* Ca$_{3}$Si$_{4}$Zn$_{4}$ (No. 71): r²SCAN volume 19 Å³/atom
* ilmenite-type MgO$_{3}$Si: HSE volume 9 Å³/atom; vs expt.: volume = 8.75 Å³/atom (diffraction)
* Rh7Zn (Fm-3m): r²SCAN volume 14 Å³/atom
* La2NiGa (P21/m): revTPSS volume 24 Å³/atom
* Cl$_{4}$Li$_{2}$Mg (No. 74): r²SCAN+rVV10 volume 20 Å³/atom
* L12 CoNi$_{3}$ (No. 221): r²SCAN volume 11 Å³/atom
* Mg$_{8}$N$_{23}$SeZr$_{16}$ (No. 6), non-spin-polarized: r²SCAN volume 12 Å³/atom
* Mg$_{4}$O$_{9}$Sb$_{2}$ (No. 165): r²SCAN volume 11 Å³/atom
* CuGaTe2 (P-4m2): r²SCAN volume 27 Å³/atom
* 3R-Cl$_{2}$Zr: r²SCAN+rVV10 volume 21 Å³/atom; vs expt.: volume = 21.33 Å³/atom (diffraction)
* BaClNO$_{3}$ (No. 62): r²SCAN+rVV10 volume 16 Å³/atom; vs expt.: volume = 16.41 Å³/atom (302 K, diffraction)
* AcTe (No. 225): r²SCAN+rVV10 volume 37 Å³/atom
* AsO$_{4}$Sc (No. 88): r²SCAN+rVV10 volume 10 Å³/atom
* ordered Mg$_{0.5}$Cd$_{0.5}$GeN$_{2}$ (No. 7): HSE volume 12 Å³/atom
* P$_{4}$S$_{6}$ (No. 11): r²SCAN+rVV10 volume 23 Å³/atom
* DyIrSi (No. 62): r²SCAN volume 18 Å³/atom; vs expt.: volume = 17.72 Å³/atom (diffraction)
* C$_{3}$SiZr$_{4}$ (No. 194): r²SCAN volume 15 Å³/atom
* Al$_{2}$C$_{3}$N$_{6}$ (No. 167): r²SCAN+rVV10 volume 11 Å³/atom
* BiCl$_{4}$Rb (No. 36): r²SCAN+rVV10 volume 33 Å³/atom
* La16TiPd15Sb32 (I-42m): r²SCAN+rVV10 volume 26 Å³/atom
* In$_{9}$NSb$_{8}$ (No. 1): r²SCAN volume 32 Å³/atom
* Fe7Pt6 (R-3m): r²SCAN volume 14 Å³/atom
* Zn5Te4Se (I-4): r²SCAN+rVV10 volume 27 Å³/atom
* B$_{2}$O$_{4}$Sr (No. 60): HSE volume 12 Å³/atom; vs expt.: volume = 12.26 Å³/atom (293 K, diffraction)
* B$_{3}$Cr$_{2}$ (No. 63): r²SCAN volume 8 Å³/atom; vs expt.: volume = 8.10 Å³/atom (diffraction)
* Hg$_{3}$In (No. 21): r²SCAN+rVV10 volume 25 Å³/atom
* Cu$_{2}$RhZn$_{5}$ (No. 139): r²SCAN+rVV10 volume 13 Å³/atom
* MnGa7Ta8F48 (P1): PBE0 volume 20 Å³/atom
* AgCs$_{2}$S$_{4}$V (No. 70): r²SCAN volume 32 Å³/atom; vs expt.: volume = 30.87 Å³/atom (diffraction)
* BrO$_{4}$Sr$_{2}$V (No. 57): r²SCAN volume 18 Å³/atom
* Ca3AsN (Pm-3m): r²SCAN volume 21 Å³/atom; vs expt.: Ca3AsN (Pnma): volume = 21.59 Å³/atom (diffraction)
* Mg$_{2}$Y Laves phase: r²SCAN volume 26 Å³/atom; vs expt.: volume = 25.47 Å³/atom (diffraction)